Simulation summary

At the DFT (PBEsol) level, MgBe₃SeTe₃ (space group R3m) (remark: without LO-TO splitting) shows a highest phonon wavenumber at q = 0 (without LO–TO splitting) of 536 cm^-1. In the lab, MoZnO4 (P2/c) at ambient pressure shows a highest zone-centre phonon of 878 cm⁻¹ (powder, FT-Raman). According to DFT (PBEsol), MoZnO₄ (space group I4₁/a) (P = 12 GPa) (remark: without LO-TO splitting) has a highest phonon wavenumber at q = 0 (without LO–TO splitting) of 856 cm^-1. According to r²SCAN+D3(BJ), Ti₂SSeTe₂ (space group P3m1) (remark: without LO-TO splitting) has a highest phonon wavenumber at q = 0 (without LO–TO splitting) of 334 cm^-1. At the hybrid DFT (HSE06) level, Ba2In2O5 (space group P21/c) (remark: without LO-TO splitting) shows a highest phonon wavenumber at q = 0 (without LO–TO splitting) of 839 cm^-1. According to PET-OMat-S (machine-learned potential), In₅N₂As₃ (space group R3m) (P = 3 GPa) (remark: without LO-TO splitting) has a highest phonon wavenumber at q = 0 (without LO–TO splitting) of 505 cm^-1. According to DFT (r2SCAN), NbSi₃C₃Sn (space group Pm) (remark: without LO-TO splitting) has a highest phonon wavenumber at q = 0 (without LO–TO splitting) of 835 cm^-1. According to Stillinger-Weber (force field), Zn₂Cd₂SeTe₃ (space group Pmm2) (remark: without LO-TO splitting) has a highest phonon wavenumber at q = 0 (without LO–TO splitting) of 294 cm^-1. According to PET-OMat-S (machine-learned potential), Sn₃Pb₃S₄Se₂ (space group P3m1) (remark: without LO-TO splitting) has a highest phonon wavenumber at q = 0 (without LO–TO splitting) of 220 cm^-1.